First-principles data

Compound	Symmetry	Case	Theory	Cell volume per atom [Å³/atom]	lab value
SnGePb$_{10}$	No. 156	-	DFT-PBEsol	39.0	-
α-Li$_{3}$N	-	-2% biaxial strain in the (0001) plane	DFT-r2SCAN	10.5	unstrained Li3N (P6/mmm): volume = 11.36 Å³/atom (diffraction)
Pb$_{2}$CdSeTe$_{2}$	No. 139	-	DFT-r2SCAN	31.7	-
CsKNa$_{2}$Cd$_{4}$P$_{4}$	No. 107	-	PET-OMAD-S (machine-learned potential)	25.5	-
Sc$_{5}$Sb$_{4}$S	No. 71	-1.6% uniaxial strain along [010]	DFT-r2SCAN	23.7	-
Y$_{3}$Rh$_{2}$Pt	No. 123	-	WC	19.9	-
Zr$_{3}$GeO$_{8}$	No. 121	at 4.5 GPa	DFT-HSE06	10.7	Zr3GeO8 (I-42m) at ambient pressure: volume = 10.91 Å³/atom (diffraction)
beta-PbO$_{2}$	-	+2% biaxial strain in the (001) plane	CHGNet 0.3.0 (machine-learned potential)	15.1	unstrained PbO2 (P42/mnm): volume = 13.88 Å³/atom (diffraction)